Simulation summary

We ran MACE-MPA-0 (machine-learned potential) on TiTe2 (space group Fd-3m) and found that its average volume per atom is 28.2 Å^3/atom. When TiTe2 (P-3m1) is measured, the volume is 26.76 Å³/atom (diffraction).